FePdB (iron palladium boride) [Ima2] / DFT (r2SCAN) (remark: doubtful: it includes the strain energy of another functional's geometry) / E_form -0.02 eV per atom
SnSiTe [P4/nmm] / DFT (LDA) / computed bandgap 0.00 eV
Ti3Co3Ge2Si [P-6], (0001) biaxial strain, ε = +2% / DFT (PBEsol) / unit cell dimension a 6.154 Å / cell parameter along the c axis 3.647 Å / theoretical density 6.855 g/cm^3 / ⟨d_NN⟩ 2.415 Å / minimum distance from Ti to its nearest neighbors 2.558 Å / maximum first-shell Ti–neighbour separation r_max 2.695 Å
Sr2NI (strontium nitride iodide) [R-3m], in the Ba2NI lattice / DFT (PBE) / computed bandgap 1.18 eV
Pd (palladium) [Fm-3m], at 5 gigapascals / revPBE / average DOS within approximately ±0.2 eV of the Fermi level 2.058 states/eV per atom / mean Fermi velocity ⟨v_F⟩ 3.012 10⁵ m/s
NbWTi2O8 (niobium tungsten titanium oxide) [P2/m] / DFT (PBEsol) / minimum distance from O to its nearest neighbors 1.944 Å / maximum first-shell O–neighbour separation r_max 2.034 Å
Rb2TiCl4Br2 [Imm2] / PET-OMAD-S (machine-learned potential) (remark: without LO-TO splitting) / highest-frequency Γ mode without LO–TO splitting 331 cm⁻¹
TiTaO4 [P-421m], -0.75% biaxial strain in the (001) plane / AM05 / V/N 11.1 A^3/atom
rhombohedral perovskite lanthanum gallium oxide, initial space group R3c / DFT (PBE) / V/N 12.1 A^3/atom [experiment: volume = 11.91 Å³/atom (diffraction)]
ordered In0.75Ga0.25Te0.25Se0.75 [P3m1], sheared by +2.25% between the [11-20] and [1-100] axes / PET-OMAD-S+D3(BJ) (machine-learned potential) / strain energy E_s 0.857 meV per atom / shear stress τ 0.448 GPa
CdSiSeTe2, 2D form, -1% in-plane uniaxial strain perpendicular to the shortest lattice vector / DFT (PBE) / ⟨d_NN⟩ 2.770 Å / out-of-plane distance between the outermost atoms 6.876 Å / minimum distance from Cd to its nearest neighbors 2.917 Å / maximum first-shell Cd–neighbour separation r_max 2.925 Å / transverse in-plane strain ε_trans 0.629 %
intermetallic PtIn2 [I4/mcm], in the PtTl2 lattice / PET-OMat-S (machine-learned potential) / bulk modulus 44 GPa
ordered MoS0.75Se1.25 [P3m1], P3m1 ordered phase, 10% dissimilar pairs / GFN1-xTB (tight binding) (remark: doubtful: it relaxed to a cell whose proportions differ from the given one's by over 8%) / computed smallest direct gap 0.841 eV
IrPdGe (iridium palladium germanide) [P4/nmm] / MACE-MPA-0 (machine-learned potential) / V/N 16.1 A^3/atom
InAlO3 (indium aluminum oxide) [P63/mmc], +2% biaxial strain parallel to (10-10), zero out-of-plane strain / DFT (r2SCAN) / strain energy E_s 12.19 meV per atom / average in-plane stress (tensile positive) 8.605 GPa
In2SeS, sheet, +2.4% biaxial strain in its plane / DFT (PBEsol) / lowest zone-center optical phonon frequency (negative if imaginary) 38.01 cm⁻¹
InMnO3 (indium manganese oxide) [P63/mmc], (0001) biaxial strain, ε = -1.6% / DFT (PBEsol) (remark: not the ground state) / average DOS within approximately ±0.2 eV of the Fermi level 0.154 states/eV per atom / spin polarization near the Fermi level -24.98 % / largest local magnetic moment (spin contribution) 3.303 μB / strain energy E_s 6.299 meV per atom / average in-plane stress (tensile positive) -5.399 GPa [experiment: unstrained InMnO3 (hexagonal manganite, P63cm): ordered moment = 3.25 μB (for Mn, 1.5 K, neutron powder diffraction)]
α-Si3N4 [P31c], +1.5% uniaxial strain along [1-100] / GFN1-xTB (tight binding) / effective mass of electrons 0.82 m₀ [experiment: Si3N4 (amorphous): electron mass = 0.5 m_e (film, approximate value)]
BaCaPt3O8 (barium calcium platinum oxide) [R3m] / SevenNet-0 (machine-learned potential) / V/N 14.8 A^3/atom
ordered AlSb0.5As0.5 [Ima2] / DFT (LDA) / effective mass of electrons 0.12 m₀
TiV2NbO8 (titanium vanadium niobium oxide) [Cmm2], uniaxial strain ∥ [001]: -3% / SCAN / computed bandgap 0.00 eV
Ga3AlP4 [Amm2] / PBEsol+D3 / effective mass of electrons 0.27 m₀
Sn2CdSeTe2 [P3m1] / DFT (PBE) (remark: doubtful) / average DOS within approximately ±0.2 eV of the Fermi level 0.058 states/eV per atom
zinc-blende Si0.5Ge0.5, (001) biaxial strain, ε = +1% / Tersoff (force field) / V/N 21.5 A^3/atom
MnFeCo2 [Imm2], +1.2% biaxial strain in the (001) plane / MEAM (force field) / strain energy E_s 3.426 meV per atom / average in-plane stress (tensile positive) 3.883 GPa
Cu2ClBr [P3m1], +0.8% biaxial strain in the (0001) plane / PET-MAD-S 1.6 (machine-learned potential) / strain energy E_s 0.638 meV per atom / average in-plane stress (tensile positive) 0.608 GPa
CoIrSi4 (cobalt iridium silicide) [P4/mmm], in the CoNiSi4 lattice / DFT (PBE) / average DOS within approximately ±0.2 eV of the Fermi level 0.310 states/eV per atom
intermetallic Be3Al [P-6m2] / DFT (PBEsol) / V/N 10.8 A^3/atom
MgSnN2 (magnesium tin nitride) [P3m1], at 10 gigapascals / DFT (LDA) (remark: doubtful: the gap is so narrow that the bands may be crossed or inverted) / computed smallest direct gap 0.141 eV [experiment: MgSnN2 (alloy, Fm-3m) at ambient pressure: band gap = 2.3 eV]
ordered Sc0.8In0.2N [I4/m], (100) biaxial strain, ε = -2.4% / TPSS / computed smallest direct gap 1.590 eV
tetragonal Ruddlesden-Popper Sr3Hf2O7 [I4/mmm], uniaxial strain ∥ [110]: +1% / DFT (PBEsol) / effective mass of electrons 0.49 m₀
ordered PtGe0.25Si0.75 [Pm], (100) biaxial strain, ε = -3.6% / DFT (r2SCAN) / average DOS within approximately ±0.2 eV of the Fermi level 0.265 states/eV per atom / strain energy E_s 36.61 meV per atom / average in-plane stress (tensile positive) -10.16 GPa